When FeB-type HfSi (-1% strain applied along the [100] axis) is calculated with PBEsol, the density of states within about 0.2 eV of the Fermi level is 0.224 states/eV per atom, the energy relative to the unstrained cell is 0.998 meV/atom and the uniaxial stress, positive in tension is -1.913 GPa.
When a sheet of FeI2 is calculated with PBE, the density of states within about 0.2 eV of the Fermi level is 1.089 states/eV per atom, the spin polarisation near the Fermi level is -99.97 % and the largest spin moment on one atom is 3.455 μB.
We ran PBEsol on L12 Pd3Fe (biaxially strained by -1.2% in the (001) plane) and found that its density of states within about 0.2 eV of the Fermi level is 0.944 states/eV per atom, its mean Fermi velocity is 2.941 10⁵ m/s, its spin polarisation near the Fermi level is -48.24 %, its largest spin moment on one atom is 3.237 μB, its energy relative to the unstrained cell is 2.978 meV/atom and its mean in-plane stress, positive in tension is -2.820 GPa. Experiment gives unstrained Pd3Fe (ordered AuCu3 type, Pm-3m) an ordered moment of 2.73 μB (for Fe).
When MnFe2NiB2 in Fmm2 (+3.6% [100]/[010] shear strain) is calculated with PBEsol, the density of states within about 0.2 eV of the Fermi level is 0.635 states/eV per atom, the spin polarisation near the Fermi level is 8.94 %, the largest spin moment on one atom is 1.920 μB, the energy relative to the unstrained cell is 5.383 meV/atom and the shear stress is 5.504 GPa.